Within HISS, ordered HfTe$_{1.75}$S$_{0.25}$ (space group P3m1, no. 156) (remark: doubtful: it includes the strain energy of another functional's geometry) is found to have a HfS$_{2}$–HfTe$_{2}$ mixing energy (P$\bar{3}$m1 endmembers as reference) of 8.325 meV atom⁻¹. Within PBEsol+DMFT, zinc replacing germanium in CGeMn$_{3}$ (space group Pm$\bar{3}$m, no. 221) (on 1 of 7 sublattice sites) is found to have a maximum PM-phase persistent d-shell moment of 1.111 μ_B and a largest instantaneous d-shell magnetic moment of 2.188 μ_B. F$_{5}$PdTl$_{2}$ (space group P4/mmm, no. 123) was studied in r²SCAN, where its average DOS within approximately ±0.4 eV of the Fermi level equals 0.098 states/eV per atom. Within TASK, Ag$_{2}$CdS$_{4}$Si (space group Pmn2$_{1}$, no. 31) is found to have a calculated largest energy gap near the Fermi level of 2.455 eV and a calculated energy gap between occupied and unoccupied states of 2.455 eV. In experiments on it, the band gap is 2.56 eV (powder, diffuse reflectance). the CoRh(101) surface (space group P4/mmm, no. 123) (10.5 Å thick film) was studied in PBEsol+SOC (remark: doubtful: it includes the strain energy of another functional's geometry), where its surface energy γ equals 2.27 J/m2. D03 Mg$_{3}$Pr was studied in PBEsol+SOC, where its calculated band gap equals 0.00 eV. Within HSE, cadmium replacing copper in Al$_{2}$CuISe$_{3}$ (space group Cm, no. 8) (25% Cd doping) is found to have a calculated largest energy gap near the Fermi level of 2.159 eV and a calculated energy gap between occupied and unoccupied states of 0.000 eV. InSbTe$_{2}$ (space group R$\bar{3}$m, no. 166) was studied in DFT-LDA, where its B$_{0}$ equals 43 GPa. Within r²SCAN, antimony replacing germanium in FeB-type GeZr (on 1 of 16 sublattice sites) is found to have a lattice parameter along the a axis of 7.126 Å, a lattice parameter b of 3.944 Å, a unit cell dimension c of 5.433 Å, a mean dopant-site bond length (CN = 9) of 2.886 Å and a per-atom volume change ΔV/V$_{0}$ of 1.499 %. A neutral interstitial fluorine atom in CdMg$_{6}$O$_{8}$Zn (space group C2/m, no. 12) (supercell size: 32 atoms) was studied in BEEF-vdW, where its total magnetic moment per cell equals 1 μ_B and its largest local spin magnetic moment μ$_{spin}$ equals 0.465 μ_B. Within r²SCAN, the CuPtSc(110) surface (space group I4mm, no. 107) (9.5 Å thick film) is found to have a work function of 3.88 eV. the Heusler CuNi$_{2}$Sb(110) surface (6.3 Å thick film) was studied in HSE12s+SOC, where its average DOS within approximately ±0.2 eV of the Fermi level equals 0.299 states/eV per atom. Hf$_{2}$S$_{8}$SnV (space group P2/m, no. 10) was studied in r²SCAN, where its largest local spin magnetic moment μ$_{spin}$ equals 1.089 μ_B. Cr$_{2}$MnO$_{8}$Ta (space group Cmmm, no. 65) was studied in r²SCAN+rVV10 (remark: not the ground state; doubtful: it includes the strain energy of another functional's geometry), where its heat of formation equals -2.49 eV/atom. Within optB88-vdW, the AlGePt$_{4}$Sc$_{2}$(010) surface (space group Amm2, no. 38) (5.3 Å thick film) is found to have an average DOS within approximately ±0.2 eV of the Fermi level of 0.573 states/eV per atom. Within GGA-PBEsol, sulfur replacing fluorine (6-fold site) in CsF$_{3}$Na$_{2}$ (space group Immm, no. 71) (on 1 of 15 sublattice sites) is found to have a ΔE$_{sub}$ of 5.41 eV.